r²SCAN+SOC gives the (10-10) facet of Pd2Au3CuSn6 in P-3m1, no. 164 (d_slab = 3.6 Å) a density of electronic states g(E) within roughly 0.2 eV on either side of the Fermi level of 0.596 states/eV per atom. r²SCAN predicts that a neutral Ta monovacancy in K3ScTa2O9 in P-3m1, no. 164 (30-atom host supercell) has a mean outward relaxation of the nearest neighbours around the defect of 0.297 angstrom and a largest displacement magnitude among host-lattice atoms of 0.882 angstrom. GGA-PBEsol predicts that the (100) surface of YFe4As2 in P42/mnm (3.6 Å film) has a surface energy per unit area of 1.90 J/m2. HSE gives an In-for-Zn substitution (site 1 of 2) in Mg2Hg3Zn2Te7 in P1, no. 1 (substitution level 1/4) (remark: doubtful: it includes the strain energy of another functional's geometry) a substitution energy E_sub of 1.08 eV. r²SCAN gives a Ti-for-W substitution (site 2 of 7) in W13Cr3 in Amm2, no. 38 (substitution level 1/26) a cell length a of 6.240 angstrom, a lattice constant b of 8.788 angstrom, a c lattice constant of 8.833 angstrom, a mean dopant-site bond length (CN = 14) of 2.877 angstrom and a relative variation of the volume per atom of -0.124 %. PET-OMat-S+D3(BJ) (machine-learned potential) predicts that the (110) surface of Hf2Pt2InSb in I-42d (6.7 Å film) has a surface energy per unit area of 2.01 J/m2. r²SCAN gives a Te-for-As substitution (site 1 of 2) in Ga5As3Se3 in Pmm2, no. 25 (substitution level 1/12) a cell length a of 3.997 angstrom, a lattice constant b of 11.89 angstrom, a c lattice constant of 5.691 angstrom, a mean dopant-site bond length (CN = 4) of 2.691 angstrom and a relative variation of the volume per atom of 2.240 %. r²SCAN predicts that a neutral Ge monovacancy in TiGeO4 in I41md, no. 109 (48-atom host supercell) (remark: doubtful: the moment doesn't fit the electron count, so bands are partly filled on this k-mesh) has a net spin magnetisation per cell of 2.893 μB and a highest spin moment of any atom of 0.767 μB. r²SCAN gives neutral antisite Ga on the Mg sublattice in MgGaSnN3 in Cc, no. 9 (vs. pure elements, 36 atoms/cell) a formation energy E_f of 2.00 eV. GGA-PBEsol predicts that a neutral S-on-Se antisite (next to 2 Nb and 1 Pd) in PdNb2S2Se4 in C2/m (27-atom cell) has a density of electronic states g(E) within roughly 0.4 eV on either side of the Fermi level of 0.220 states/eV per atom. HSE predicts that the (010) facet of orthorhombic Cd2SnO4 (d_slab = 9.9 Å) has a calculated Eg^dir of 2.131 eV. MS-PBEl predicts that NbW3 in Fm-3m has a density of electronic states g(E) within roughly 0.2 eV on either side of the Fermi level of 0.398 states/eV per atom and an avg. Fermi velocity vF of 8.051 10⁵ m/s. r²SCAN predicts that a Mo-for-Zr substitution in ZrB2 in P-3m1, no. 164 (substitution level 1/18) has a density of electronic states g(E) within roughly 0.4 eV on either side of the Fermi level of 0.149 states/eV per atom. PET-OMAD-S (machine-learned potential) gives a neutral Ca monovacancy (10-fold site) in Ca2Zn2As3 in P-1, no. 2 (vs. pure elements, 28 atoms/cell) a formation energy E_f of 3.78 eV. PET-OMAD-S (machine-learned potential) predicts that LiMgRh8Zn2Ga4 in I4/mmm, no. 139 has a V/N of 13.2 Å³/atom. rMS-RPBEl predicts that Co6HfGe4 in P-6m2 has a calculated Eg of 0.00 eV. r²SCAN+rVV10 predicts that the (100) facet of YScInN3 in P4/nmm, no. 129 (d_slab = 9.9 Å) has a surface energy per unit area of 2.35 J/m2. GGA-PBEsol gives a neutral Ni monovacancy in ScNi4As2 in P42/mnm, no. 136 (vs. pure elements, 28 atoms/cell) a formation energy E_f of 0.92 eV. r²SCAN+rVV10 predicts that 1T-TiSe2 in P-3m1 has a density of electronic states g(E) within roughly 0.4 eV on either side of the Fermi level of 0.295 states/eV per atom. Experiment gives Ca3Ag2Al7 (R-3m) a volume of 20.31 Å³/atom (diffraction). r²SCAN gives Ca3Ag2Al7 in R-3m, no. 166 a V/N of 20.2 Å³/atom. r²SCAN gives a La-for-Ba substitution (site 2 of 3) in Ba5Ga in P4/mmm, no. 123 (substitution level 1/20) a density of electronic states g(E) within roughly 0.4 eV on either side of the Fermi level of 1.332 states/eV per atom. HSEsol predicts that an atomically thin sheet of InAsS3 has a VBM depth below vacuum of 6.25 eV. PET-OMat-S (machine-learned potential) gives a Pt-for-Ni substitution in C1b NiMnSb (substitution level 1/8) a substitution energy E_sub of -0.38 eV. TM predicts that ScAg2O4 in I41/a (remark: doubtful: it includes the strain energy of another functional's geometry) has a formation energy from the elements of -1.33 eV atom⁻¹.